* orthorhombic B4O7Sn (Pmn2_1): HSE06 with spin-orbit coupling where it matters, averaged at 300 K, over all directions direction-averaged hole mass from HSE06 1.72 m_e
* orthorhombic GaHfRh (Pnma), (210) face: r2SCAN meta-GGA E_surf 1.60 J m-2
* tetragonal Al4Ge2La2Rh (I4/mmm), without spin polarization: r2SCAN meta-GGA ρ_calc 5.60 g cm⁻³, energy of cohesion 4.76 eV/atom, electronic density of states at the Fermi level N(EF) 0.40 per eV per atom
* orthorhombic Al9Rh3Y2 (Cmcm), H at an interstitial site: r2SCAN meta-GGA binding energy (BE) of one additional H atom 0.38 eV, ΔV on adding one H atom 0.8 Å^3, change in total magnetization of the cell upon insertion of one H atom 0.00 μ_B
* K3SbS4 (I-43m): r2SCAN meta-GGA magnetic moment per atom 0.00 μB/atom
* B1 InP, (110) face: r2SCAN meta-GGA E_surf 0.62 J m-2; vs expt.: InP (F-43m): surface energy = 0.86 J/m² (single crystal, (110) face, indentation bend fracture)
* tetragonal AgCdCuGeSe4 (I-4): r2SCAN meta-GGA volume 24.6 Å³ per atom
* rhombohedral Al3Ir2Li3 (R3m): r2SCAN meta-GGA ρ_calc 7.54 g cm⁻³, decomposition energy ΔEd (compound minus competing phases) -3 meV/atom, energy of cohesion 4.38 eV/atom, electronic density of states at the Fermi level N(EF) 0.32 per eV per atom
* scheelite-type LuO4V: HSE06 hybrid DFT volume 11.4 Å³ per atom; vs expt.: LuO4V (I41/amd): volume = 12.80 Å³/atom (298 K, diffraction)
* MgHgTe2 (I-42d): DD-RSH-CAM with spin-orbit coupling calculated energy gap 1.73 eV
* Cd2SeS (Pna21), (110) surface: r2SCAN meta-GGA E_surf 0.37 J m-2
* orthorhombic NiSiU (Pnma): r2SCAN meta-GGA ρ_calc 11.44 g cm⁻³, decomposition energy ΔEd (compound minus competing phases) 52 meV/atom, electronic density of states at the Fermi level N(EF) 0.76 per eV per atom
* tetragonal Al6HfTa (P4/mmm), (111) face: r2SCAN meta-GGA WF 4.20 eV
* Sr3Ag4Sn4 (Immm): r2SCAN+rVV10 volume 27.2 Å³ per atom
* hexagonal MgPdY (P-62m): r2SCAN meta-GGA magnetic moment per atom 0.00 μB/atom
* hexagonal Al9BaNi2 (P6/mmm), (20-21) face, without spin polarization: r2SCAN meta-GGA E_surf 0.99 J m-2
* Fe4Pd5 (I4/mmm), (301) surface: RPBE E_ads(O) from RPBE -0.525 eV
* orthorhombic Sb2Se3 (Pnma): r2SCAN+D4 ρ_calc 5.67 g cm⁻³, decomposition energy ΔEd (compound minus competing phases) -52 meV/atom; vs expt.: density = 5.88 g/cm³ (antimonselite)
* C2Ca-III (C2/m), (111) face: r2SCAN+rVV10 E_surf 0.59 J m-2
* tetragonal Fe4Ir (I4/m): r2SCAN meta-GGA volume 12.4 Å³ per atom
* Zr3N4 (Pnma): r2SCANh formation energy from the elements -1.83 eV/atom
* monoclinic MgP2 (P2_1/c): r2SCAN meta-GGA volume 23.1 Å³ per atom
* orthorhombic BaIn2Te4 (Cccm): r2SCAN meta-GGA formation energy from the elements -0.98 eV/atom
* tetragonal B8Ba4Br3Ga2NaO18 (P4_2nm): r2SCAN meta-GGA calculated energy gap 4.13 eV
* BiScTe3 (R3m): r2SCAN meta-GGA volume 33.4 Å³ per atom
* rhombohedral PdPr3Pt8 (R3m): r2SCAN meta-GGA (remark: 4f levels left out) calculated energy gap 0.00 eV
* tetragonal IrO6Sc2 (P4_2/mnm): r2SCAN meta-GGA ρ_calc 5.98 g cm⁻³, decomposition energy ΔEd (compound minus competing phases) 47 meV/atom, energy of cohesion 6.00 eV/atom
* rock salt PoSr: HSE06 hybrid DFT calculated direct gap Eg^dir 2.40 eV
* defect chalcopyrite Ga2Te4Zn: HSE06 hybrid DFT calculated energy gap 1.80 eV; vs expt.: band gap = 1.35 eV (defect chalcopyrite, 298 K, structure assignment uncertain)
* monoclinic MoTaTi (C2/m): r2SCAN meta-GGA magnetic moment per atom 0.00 μB/atom
* Fe3CoAl4 (P4/mmm), (104) surface: r2SCAN meta-GGA WF 4.59 eV
* ullmannite (NiSSb): r2SCAN+rVV10 ρ_calc 6.85 g cm⁻³, decomposition energy ΔEd (compound minus competing phases) -25 meV/atom, energy of cohesion 3.97 eV/atom, electronic density of states at the Fermi level N(EF) 0.40 per eV per atom; vs expt.: density = 6.65 g/cm³ (ullmannite, specific gravity of mineral)